DFT results

Compound & Space group & System & lab value & Theory & Remark & Result \\
\hline
orthorhombic TiWO$_{5}$ & Pmn2$_{1}$, no. 31 & - & - & PBE & - & theoretical VBM–CBM gap 1.00 eV \\
rock-salt ZrN & - & - & formation enthalpy = -88 kcal/mol, or -1.91 eV/atom (rock-salt, 298 K) & LDA & - & formation energy per atom -2.21 eV per atom \\
NiAs-type MoN & P6$_{3}$/mmc, no. 194 & biaxial ε$_{∥}$ = -2.4%, (10$\bar{1}$0) plane & unstrained MoN (phase not stated): density = 9180 kg/m³ & PBEsol & - & unit-cell edge length c 5.515 Å; density 9.602 g/cm3; average nearest-neighbor distance 2.132 Å; shortest center-to-vertex distance in the Mo coordination polyhedron 2.132 Å; distance from molybdenum to the furthest atom in its first coordination sphere 2.140 Å; perpendicular strain ε$_{⊥}$ along the (10$\bar{1}$0) normal 1.914 % \\
B1 InAs & - & - & InAs (F-43m): volume = 27.79 Å³/atom (diffraction) & r²SCAN & - & volume 23.0 Å³/atom \\
tetragonal Pb$_{2}$HfZrO$_{6}$ & P4/mmm, no. 123 & using the Ba$_{2}$HfZrO$_{6}$ cell parameters & - & r²SCAN & - & theoretical VBM–CBM gap 2.77 eV \\
body-centered cubic Ni & - & - & - & SevenNet-l3i5 (machine-learned potential) & doubtful: the cell is unstable against strain in DFT & elastic stiffness constant C$_{11}$ 195.9 GPa; elastic stiffness constant C$_{12}$ 240.5 GPa; elastic stiffness constant C$_{44}$ 146.5 GPa \\
hexagonal Au$_{2}$AgGe & P$\bar{6}$m2, no. 187 & - & - & PBE & - & mean density of states in a window of roughly ±0.2 eV centred on E$_{F}$ 0.440 states/eV per atom; ⟨v$_{F}$⟩ 8.354 10⁵ m/s \\
Cd6Se5Te & Cm & +2.25% biaxial strain in the (010) plane & - & PBEsol & - & volume 29.8 Å³/atom \\
monoclinic IrPdSi$_{2}$ & P2$_{1}$/m, no. 11 & - & - & PBEsol & - & density 10.22 g/cm3; average nearest-neighbor distance 2.411 Å; a 5.436 Å; unit-cell edge length b 3.499 Å; unit-cell edge length c 6.060 Å; β angle of the conventional unit cell 90.61 ° \\
PbFCl-type CaFCl & - & biaxial ε$_{∥}$ = +2.4%, (100) plane & - & AM05 & - & electron effective mass 0.83 m0 \\
Sb2TiAlO6 & Pmm2 & - & - & PBE & - & formation energy per atom -1.99 eV per atom \\
klockmannite CuSe & P6$_{3}$/mmc, no. 194 & relaxed from P63/mmc & - & PBE+D3(BJ) & - & mean density of states in a window of roughly ±0.4 eV centred on E$_{F}$ 0.340 states/eV per atom \\
tetragonal ordered Ge$_{0.25}$Si$_{0.75}$ & P$\bar{4}$m2, no. 115 & - & - & PBEsol & - & volume 20.6 Å³/atom \\
orthorhombic CoWP & Pnma, no. 62 & pressure: 3 GPa & - & PBE & - & volume 12.1 Å³/atom \\
rhombohedral SnAl$_{2}$GeO$_{6}$ & R3, no. 146 & biaxial ε$_{∥}$ = +1.2%, (0001) plane & - & PBEsol & - & a 5.164 Å; unit-cell edge length c 13.54 Å; density 5.437 g/cm3; average nearest-neighbor distance 1.948 Å; shortest center-to-vertex distance in the Sn coordination polyhedron 2.318 Å; distance from tin to the furthest atom in its first coordination sphere 2.318 Å \\
monoclinic GeSiN$_{2}$O & Cm, no. 8 & biaxial ε$_{∥}$ = +1.5%, (001) plane & - & LDA & - & distance from silicon to the furthest atom in its first coordination sphere 1.745 Å; perpendicular strain ε$_{⊥}$ along the (001) normal -0.445 % \\
orthorhombic Al$_{2}$Pd$_{3}$ & Fmmm, no. 69 & - & - & PBE & doubtful: it relaxed to a cell whose proportions differ from the given one's by over 8% & mean density of states in a window of roughly ±0.4 eV centred on E$_{F}$ 0.343 states/eV per atom \\
cubic Sn$_{5}$C$_{3}$ & P$\bar{4}$3m, no. 215 & - & - & PBE+D3 & - & volume 20.7 Å³/atom \\
trigonal LiIn$_{2}$ & P$\bar{3}$m1, no. 164 & - & - & r²SCAN & - & ⟨v$_{F}$⟩ 10.14 10⁵ m/s \\
monoclinic InGaO$_{3}$ & Cm, no. 8 & ε_[010] = +0.75%, uniaxial & - & PBEsol & doubtful & hole effective mass (harmonic mean over directions) 3.443 m0 \\
RuFe2Pd & P4/mmm & -1.5% biaxial strain in the (100) plane & - & PBEsol & not the ground state & volume 12.9 Å³/atom \\
orthorhombic BaZnOS & Cmcm, no. 63 & biaxial ε$_{∥}$ = +1.2%, (100) plane & BaZnOS (Cmcm): a = 3.962, b = 12.854, c = 6.117 Å (240 K, diffraction, on the paper's own axes) & PBEsol & - & a 3.891 Å; unit-cell edge length b 12.93 Å; unit-cell edge length c 6.136 Å; density 5.395 g/cm3; average nearest-neighbor distance 2.281 Å; shortest center-to-vertex distance in the S coordination polyhedron 2.306 Å \\
tetragonal ordered Hf$_{0.5}$Zr$_{0.5}$O$_{2}$ & P$\bar{4}$m2, no. 115 & +1.5% equibiaxial strain in (001), other strain components zero & - & LDA & - & theoretical direct band gap 4.003 eV \\
tetragonal PbSnO$_{2}$ & P4mm, no. 99 & biaxial ε$_{∥}$ = +1.2%, (001) plane & - & LDA & without LO-TO splitting & highest phonon wavenumber at q = 0 (without LO–TO splitting) 434 cm⁻¹ \\